DFT results

According to MACE-MPA-0 (machine-learned potential), Bi2Hg3KRb2 (#166) (remark: without LO-TO splitting) has a highest optical phonon frequency at Γ of 93 cm⁻¹. At the optB88-vdW level, RbCsBrI (#123) (-3% strain along the [100] axis, no transverse cell relaxation) shows a lowest zone-centre optic mode frequency (negative when imaginary) of 27.63 cm⁻¹. At the HSE06 level, NiHf2Si2 (#12) ((001) biaxial strain, ε∥ = +2.4%, ε⊥ = 0) shows a calculated E_gap of 0.00 eV. According to optB88-vdW, double perovskite IrZnLa2O6 has a density of states N(E) averaged over approximately EF ± 0.4 eV of 0.533 states/eV per atom, a near-EF spin polarization of -27.74 % and a max. atomic spin moment ms of 0.503 μ_B. In experiments on IrZnLa2O6 (P21/c), the ordered moment is 0.87 μB (monoclinic double perovskite, for Ir, 1.8 K, neutron powder diffraction). According to MACE-MPA-0 (machine-learned potential), Au4CoGa (Cmmm) has a bulk modulus K of 131 GPa. According to mBEEF, ZrCdN2 (#141) has a calculated E_gap of 0.84 eV. At the SCAN level, CsIF2 (#166) (remark: doubtful: it includes the strain energy of another functional's geometry) shows a ΔHf of -2.07 eV atom⁻¹. According to r²SCAN+rVV10, NbWS4 (Cm) has a calculated E_gap of 0.00 eV.